Calculated properties

Compound  Symmetry  Case  Theory  Remark  Result  observed
Ca4P2ClBr  P2/m  -  r2SCAN meta-GGA  doubtful  electron effective mass 0.48 m_e  -
Co$_{2}$NbSi$_{2}$  I4/mmm  -  LDA (VWN)  -  density of states within about 0.2 eV of the Fermi level 0.510 states/eV per atom  -
Ba$_{3}$S$_{2}$Te  P$\bar{3}$m1  -  HSE06 hybrid DFT  -  calculated smallest direct gap 2.594 eV  -
HfVW$_{2}$  F$\bar{4}$3m  -  DFT (PBEsol)  -  formation energy 0.07 eV/atom  -
AgCu3  Cmmm  -  DFT-LDA  -  calculated band gap 0.00 eV  -
Ba4SrO5  I4/m  -  SOGGA  -  mean electronic relative permittivity 4.260; long-wavelength refractive index (mean over directions) 2.064; birefringence (extraordinary less ordinary index) 0.004  -
Mg$_{7}$S$_{3}$SeTe$_{3}$  R3m  -  r2SCAN meta-GGA  -  electron effective mass 0.27 m_e  -
SrY2P  R-3m  on the lattice of CaY2P  HSE06 hybrid DFT  -  density of states within about 0.2 eV of the Fermi level 0.820 states/eV per atom; mean Fermi velocity 2.828 10⁵ m/s  -
Na$_{2}$Rh  Fm$\bar{3}$m  at 2 GPa  r2SCAN meta-GGA  doubtful: the run may have ended in a false, metastable or unconverged electronic or spin state  lattice constant a 6.537 Å; density 3.539 g/cm³; mean distance to the nearest neighbour 2.831 Å; shortest distance from Na to its first shell of neighbours 2.831 Å; longest distance from Na to its first shell of neighbours 2.831 Å; change in volume -15.18 %  -
Tl$_{2}$AsF$_{5}$  I4mm  -  HSE06 hybrid DFT  -  formation energy -1.97 eV/atom  -
In$_{5}$NP$_{4}$  R3m  -  GFN1-xTB (tight binding)  -  shear modulus (Hill average) 24.05 GPa; Young's modulus (Hill average) 64.32 GPa; elastic constant C11 103.6 GPa; elastic constant C12 49.47 GPa; elastic constant C13 44.24 GPa; elastic constant C33 109.5 GPa  -
2H delafossite copper(I) aluminate  -  -  DFT-LDA  -  mean electronic relative permittivity 5.708; long-wavelength refractive index (mean over directions) 2.389; birefringence (extraordinary less ordinary index) -0.352  CuAlO2 (R-3m): electronic permittivity = 5.1 (single crystal, in the basal plane, fit to refractive-index dispersion from interference fringes)
ordered CdSe$_{0.75}$S$_{0.25}$  P$\bar{4}$3m  -  HSE06 hybrid DFT  -  volume 28.1 Å³/atom  -
CrAlS$_{3}$  Cmc2$_{1}$  keeping the CrAlSe$_{3}$ lattice  r2SCAN meta-GGA  -  magnetic moment 0.60 μB/atom  -
CaZrB$_{4}$  P6/mmm  -  DFT (PBEsol)  -  volume 11.0 Å³/atom  -
Mo$_{3}$Al$_{2}$GaSb$_{3}$  Fmm2  -  r2SCAN meta-GGA  -  formation energy -0.11 eV/atom  -
FrKI$_{2}$  R$\bar{3}$m  +1.5% (0001) biaxial strain  DFT (PBEsol)  -  volume 51.0 Å³/atom  -
hcp cadmium metal  -  at 6 GPa  SOGGA  doubtful: the k-mesh, or the interpolation on it, may be too coarse  lowest optical phonon at the zone centre (negative if imaginary) 65.14 cm⁻¹  -
CrGa$_{2}$S$_{4}$  P$\bar{3}$m1  +0.75% (0001) biaxial strain  HSE06 hybrid DFT  -  calculated band gap 0.00 eV  -
V$_{2}$Ni$_{2}$PtPd  Pmm2  -  AM05  -  density of states within about 0.2 eV of the Fermi level 0.820 states/eV per atom  -
RbZnP  P4/nmm  keeping the KZnP lattice  TASK  -  calculated smallest direct gap 0.916 eV  -
SrZrO$_{3}$ (strontium zirconium oxide)  R$\bar{3}$c  -  DD-RSH-CAM  -  calculated smallest direct gap 6.624 eV  -
V$_{3}$CN$_{2}$  Ima2  -  r2SCAN meta-GGA  -  volume 9.4 Å³/atom  -
Mn$_{3}$Pb  P6$_{3}$/mmc  -  PBEsol+SOC  -  magnetic moment 2.72 μB/atom  -